Computed values

Within HSE, Ga4SiC4 [P6_3mc] is found to have a theoretical band gap Eg of 1.68 eV.

Within r²SCAN, ThPtAl3 intermetallic [I4mm] is found to have a theoretical band gap Eg of 0.00 eV.

the bismuth palladium sulfide BiPdS [P2_13] was studied in r2SCAN+rVV10, where its theoretical band gap Eg equals 0.00 eV.

Within HSE, RuSi15C16 [I-43m] is found to have a theoretical band gap Eg of 1.63 eV.

Within HSE06+D3, GeAs2Se4 [R-3m] is found to have a theoretical band gap Eg of 0.71 eV.

K2BaSnTe4 [I-42m] was studied in HSE, where its theoretical band gap Eg equals 1.72 eV.

the magnesium zinc sulfide MgZn2S3 [Imm2] was studied in HSE, where its theoretical band gap Eg equals 3.64 eV.

Ti7V16SiO56 [R-3] was studied in HSE, where its theoretical band gap Eg equals 3.40 eV.

MgInPSe [R3m] was studied in HSE, where its theoretical band gap Eg equals 1.96 eV.

the bismuth scandium oxide Bi3ScO6 [R-3] was studied in DD-r2SCANH with spin-orbit coupling, where its theoretical band gap Eg equals 3.71 eV.

Ag2CuSbS4 [I-42m] was studied in r2SCANh, where its theoretical band gap Eg equals 0.74 eV.

Within G0W0 with spin-orbit coupling, the potassium gold telluride K3AuTe [Pnma] is found to have a theoretical band gap Eg of 3.11 eV.

Mg3Te2Se [Cc] was studied in HSEsol, where its theoretical band gap Eg equals 3.13 eV.

Within r2SCAN+rVV10, RbBi4Se7 [C2/m] is found to have a theoretical band gap Eg of 1.10 eV.

YAsP4 [P2_1/m] was studied in DD-r2SCANH with spin-orbit coupling, where its theoretical band gap Eg equals 0.78 eV.

Within HSE, the titanium tin oxide TiSn2O4 [P4_2/mbc] is found to have a theoretical band gap Eg of 1.92 eV. In the lab, TiSn2O4 (P42/mbc) shows an optical gap of 1.5 eV (roughly, the onset of the photovoltage, at an unstated temperature, by surface photovoltage spectroscopy, on a powder).

the potassium copper palladium selenide KCuPdSe5 [P2_1/m] was studied in r2SCAN+rVV10, where its theoretical band gap Eg equals 1.14 eV.

Within HSE, Ag2TeO4 [C2/c] is found to have a theoretical band gap Eg of 1.25 eV.

Within HSE, Y2SiSe [R-3m] is found to have a theoretical band gap Eg of 0.00 eV.

Within HSE, MgSnAsP [Cc] is found to have a theoretical band gap Eg of 1.64 eV.

the barium bismuth niobium oxide Ba8Bi15NbO48 [P312] was studied in HSE, where its theoretical band gap Eg equals 2.78 eV.

Within r2SCAN+rVV10, MnIn36Te18Se17 [P3m1] is found to have a theoretical band gap Eg of 0.57 eV.

Within HSE, the calcium scandium telluride CaSc2Te4 [C2/m] is found to have a theoretical band gap Eg of 1.30 eV.

Within r2SCAN+rVV10, the thallium palladium fluoride TlPdF6 [P-1] is found to have a theoretical band gap Eg of 0.87 eV.